Computed values

NaCl-type LiH, on the r2SCAN structure by r²SCAN0 -> calculated direct gap E$_{g}$^dir 5.09 eV
grossular (Ca$_{3}$Al$_{2}$Si$_{3}$O$_{12}$) by vdW-DF-cx -> isotropic shear modulus 102 GPa, Young's modulus (isotropic average) 254 GPa, Poisson coefficient ν in the isotropic approximation 0.240, elastic modulus C$_{11}$ 309 GPa, elastic modulus C$_{12}$ 89.1 GPa, elastic modulus C$_{13}$ 89.1 GPa [measured: shear modulus = 104 GPa (garnet), Poisson's ratio = 0.24 (grossular), C11 = 321.7 GPa (grossular, garnet, single crystal, 298 K, 99 mol% grossular), C12 = 91 GPa (295 K, Brillouin scattering)]
1:2 ordered perovskite Ba$_{3}$MgTa$_{2}$O$_{9}$ by r2SCAN -> atomization energy per atom 6.58 eV atom⁻¹
LaCuOSe in P4/nmm, no. 129 by r²SCAN0 -> atomic volume 18.2 A^3/atom [measured: volume = 18.19 Å³/atom (diffraction)]